LaAg2Si2 (I4/mmm): calculated and measured properties

### Lattice constant c
| source | value | notes |
|---|---|---|
| PBEsol | 10.53 Å | calculated |
| r2SCAN | 10.63 Å | calculated |
| measured | 10.64 Å | diffraction |

### Lattice constant a
| source | value | notes |
|---|---|---|
| PBEsol | 4.259 Å | calculated |
| r2SCAN | 4.312 Å | calculated |
| measured | 4.295 Å | diffraction |

### Volume
| source | value | notes |
|---|---|---|
| SCAN+rVV10 | 19.32 Å³/atom | calculated |
| PBEsol | 19.09 Å³/atom | calculated |
| PET-OMat-S (machine-learned potential) | 19.9 Å³/atom | calculated |
| PBE | 19.94 Å³/atom | calculated |
| LDA | 18.61 Å³/atom | calculated |
| PBEsol+U | 19.08 Å³/atom | calculated |
| r2SCAN | 19.78 Å³/atom | calculated |
| SOGGA11 | 20.61 Å³/atom | calculated |
| HSE06 | 19.76 Å³/atom | calculated |
| r²SCAN+SOC | 19.76 Å³/atom | calculated |
| SevenNet-l3i5 (machine-learned potential) | 20.01 Å³/atom | calculated |
| r²SCAN+D3(BJ)+SOC | 19.39 Å³/atom | calculated |
| measured | 19.63 Å³/atom | diffraction |